Computed values

Task: estimate the MACE-MPA-0 (machine-learned potential) result for cadmium lead telluride (CdPb₄Te₅) in I4/mmm, #139.
Answer: VRH shear modulus G 19.14 GPa, Hill Young's modulus E_H 49.15 GPa, elastic constant C11 60.74 GPa, elastic constant C12 34.27 GPa, elastic constant C13 16.74 GPa and elastic constant C33 85.00 GPa

Experiment gives unstrained AlFe3 (Fm-3m) an ordered moment of 2.18 μB (for Fe, the larger of two Fe sites' moments).
Task: estimate the HSE06 result for D03-ordered AlFe₃ (+2% biaxial strain parallel to (111), zero out-of-plane strain).
Answer: average DOS within approximately ±0.2 eV of the Fermi level 0.444 states/eV per atom, spin polarisation near the Fermi level -45.53 % and maximum local spin moment 2.891 μ_B

Q: What does evGW0@r2SCAN give for AsB₂Sb in Cm, #8 (+1% strain applied along the [100] axis)?
A: The computed lowest direct band-gap energy E_dir is 1.252 eV.

Task: estimate the LDA result for titanium indium fluoride (TiInF₆) in R3̄, #148 (remark: doubtful: it relaxed to a cell whose proportions differ from the given one's by over 8%).
Answer: volume 13.0 Å³/atom

Q: What does PET-MAD-S 1.6 (machine-learned potential) give for Al₄In₂PSb₅ in P3m1, #156?
A: The volume is 29.6 Å³/atom.

Task: estimate the PBEsol result for BrI₂Na₃ in P1, #1 (ordering with Cm symmetry, 56% of pairs unlike).
Answer: energy per atom referenced to the Imm2 atomic arrangement 0.016 meV per atom

Q: What does OFR2 give for calcium oxide (CaO₂) in Pna2₁, #33?
A: The volume is 12.3 Å³/atom.

Task: estimate the r2SCAN+D3(BJ)-ATM result for C₆H₁₈BGaO in P2₁/c, #14 (P = 1 GPa) (remark: doubtful: the cell isn't fully relaxed).
Answer: hole effective mass (harmonic mean over directions) 3.708 m₀

Task: estimate the PBEsol result for intermetallic W₂Ta₃Ni in P4/mmm, #123.
Answer: Θ_D (elastic) 301.3 K

Experiment gives unstrained Si2Y (P6/mmm) a volume of 17.71 Å³/atom (diffraction).
Q: What does HSE06 give for AlB2-type Si₂Y (+1% strain applied along the [0001] axis)?
A: The volume is 18.9 Å³/atom.

Q: What does PBEsol give for intermetallic Ir₃Fe₃Pt in Cmcm, #63?
A: The average DOS within approximately ±0.4 eV of the Fermi level is 1.183 states/eV per atom and the maximum local spin moment is 2.498 μ_B.

Q: What does r2SCAN give for intermetallic AuCu₂Al₃ in P4/mmm, #123?
A: The volume is 14.2 Å³/atom.